Computed values

Within PBE, alpha-quartz SiO2 (P3121) (+1.5% biaxial strain in the (0001) plane, other dimensions held) (remark: doubtful) is found to have a hole mass (harmonic mean over directions) of 3.652 m_e.
Within PBE, WP (P-6m2) (remark: without LO-TO splitting) is found to have a top optical phonon of 392 cm-1.
Within PBE, Sc₂AlN₃ (I4/mmm, tetragonal) (+2.4% biaxial strain in the (110) plane, other dimensions held) is found to have an energy relative to the unstrained cell of 16.91 meV/atom and a mean in-plane stress, positive in tension of 10.13 GPa.
Within PBEsol, RbNbF3 (Pm-3m) (at 8 GPa) is found to have a density of states within about 0.2 eV of the Fermi level of 1.061 states/eV per atom.
Within PBEsol, ordered Sn₀.₅Si₀.₅O₂ (F4̄3m, cubic) is found to have a static permittivity of 4.4.
Within r2SCAN, cubic double perovskite Rb₂AgSbBr₆ (on the lattice of K2AgSbBr6) is found to have a hole mass (harmonic mean over directions) of 0.332 m_e.
hexagonal LiZnSb (P63mc) (at 1.5 GPa) was studied in r2SCAN (remark: doubtful), where its longest distance from Sb to its first shell of neighbours equals 3.215 Å.
Within WC, Cs4AgInH8 (Cmmm) is found to have a volume of 24.9 Å³/atom.
Within RPBE, rock-salt TiN (Fm3̄m, cubic) (-1% biaxial strain in the (110) plane) is found to have a volume of 9.6 Å³/atom. In the lab, unstrained TiN (Fm-3m) shows a volume of 9.51 Å³/atom (diffraction).
A sheet of Sb2SeTe2 (-0.5% uniaxial strain along a shortest lattice vector) was studied in PBEsol, where its mean distance to the nearest neighbour equals 2.933 Å, its height between the outermost atoms equals 7.238 Å, its shortest distance from Sb to its first shell of neighbours equals 2.799 Å, its longest distance from Sb to its first shell of neighbours equals 3.130 Å and its transverse strain in the plane equals 0.134 %.
Within PET-MAD-S 1.6 (machine-learned potential), Li2AgAlN2 (Pmn21) is found to have an energy of formation of -0.52 eV/atom.
Within SCAN, MnCO₃ (R3̄c, rhombohedral) (on the lattice of ZnCO3) is found to have a net moment of 1.00 μB/atom.
ordered Na₀.₅K₀.₅Cl (R3̄m, rhombohedral) was studied in PBE (remark: without LO-TO splitting), where its top optical phonon equals 178 cm-1.
Within PBEsol, CaMnBi₂ (P4/nmm, tetragonal) (+2.4% biaxial strain in the (100) plane) (remark: doubtful) is found to have an energy relative to the unstrained cell of 4.886 meV/atom.
TiSiC₂ (P6₃mc, hexagonal) (+1.5% uniaxial strain along [0001]) was studied in LAK, where its energy relative to the unstrained cell equals 2.717 meV/atom and its uniaxial stress, positive in tension equals 5.005 GPa.
Within r2SCAN, W₅Nb (Cmmm, orthorhombic) is found to have a density of states within about 0.2 eV of the Fermi level of 0.383 states/eV per atom.
Within SevenNet-0 (machine-learned potential), matlockite (PbFCl) (P4/nmm, tetragonal) is found to have a volume of 21.1 Å³/atom. When it is measured, the volume is 20.40 Å³/atom (diffraction).
beta-Ga₂O₃ (C2/m, monoclinic) (+2% uniaxial strain along [010]) was studied in HSE06@PBE, where its calculated smallest direct gap equals 3.552 eV. As measured, unstrained Ga2O3 (β, C2/m) has a smallest direct gap of 4.9 eV (ARPES).
FeCoNi₂ (Cmmm, orthorhombic) (on the lattice of FeCoPt2) was studied in PBE, where its density of states within about 0.2 eV of the Fermi level equals 1.021 states/eV per atom, its mean Fermi velocity equals 2.727 10⁵ m/s, its spin polarisation near the Fermi level equals -66.42 %, its largest spin moment on one atom equals 2.989 μB, its Drude plasma energy (mean over directions) equals 5.791 eV and its resistivity times mean free path, ρλ (mean over directions) equals 9.146 10⁻¹⁶ Ω m².
HfZr3C3N (R3m) was studied in PET-OMat-S (machine-learned potential), where its bulk modulus equals 224 GPa.
Ga (Cmce, orthorhombic) (-1.2% biaxial strain in the (001) plane) was studied in PBEsol, where its longest distance from Ga to its first shell of neighbours equals 2.744 Å and its strain normal to the (001) plane equals 0.921 %.
Within PBEsol, MgScSe₂I (I4̄m2, tetragonal) (at 6 GPa) is found to have a calculated band gap of 1.68 eV.
La₂Ag₄TlCd (P4/mmm, tetragonal) was studied in PBE, where its density equals 8.818 g/cm³, its mean distance to the nearest neighbour equals 3.137 Å, its lattice constant a equals 5.139 Å, its lattice constant c equals 7.316 Å and its mean distance from the Tl site to its 8 nearest neighbours equals 3.189 Å.
ScGa₂AlO₆ (R3, rhombohedral) (+2.4% shear strain between [11-20] and [1-100]) was studied in PBE, where its calculated smallest direct gap equals 3.897 eV.